crystal	space group	system	theory	remark	result	observed
Cd₂ZnS₃	Imm2	-	revPBE+D3(BJ)	doubtful: it includes the strain energy of another functional's geometry	E_form -0.73 eV/atom	-
GaInNAs	R3m	at 1 gigapascals	rVV10	-	calculated energy band gap 0.00 eV	-
LaYN2	R-3m	-	DFT-LDA	doubtful: it includes the strain energy of another functional's geometry	energy relative to the ordered C2/m structure -12.34 meV atom⁻¹	-
cubic Sc₂O₃	Ia3̄	-	r2SCAN meta-GGA	-	calculated energy band gap 4.45 eV	band gap = 6.3 eV
TiAl	P6̄m2	-3% isotropic strain within the (0001) plane	DFT-LDA	-	volume 15.1 Å³/atom	-
BiCrO₃	R32	-3% [0001] uniaxial strain, lateral dimensions fixed	PBE0	-	calculated energy band gap 2.81 eV	unstrained BiCrO3 (monoclinic distorted perovskite, C2/c): band gap = 1.4 eV (powder, soft X-ray emission and absorption)
YLuAl2O6	P-3m1	-	r2SCAN meta-GGA	-	electron effective mass m* 0.41 m₀	-
SnSi3	P3m1	on the lattice of GeSi3	LAK	doubtful: the gap is so narrow that the bands may be crossed or inverted	calculated direct band gap 0.772 eV	-
ordered GaTe₀.₇₅Se₀.₂₅	P3m1	-	PBE+D3(BJ)	-	volume 28.6 Å³/atom	-
Li₃WF₆	Fm3̄m	-	DFT (PBEsol)	-	N(E) within ~0.2 eV of EF 1.559 states/eV per atom	-
ordered ZnSe₀.₅Te₀.₅	R3m	uniaxial strain ∥ [0001]: +1%	DFT-LDA	-	volume 24.7 Å³/atom	-
ordered Zn₀.₅Cd₀.₅In₂Se₄	C2	uniaxial strain ∥ [001]: +0.5%	mBJ	-	calculated energy band gap 1.99 eV	-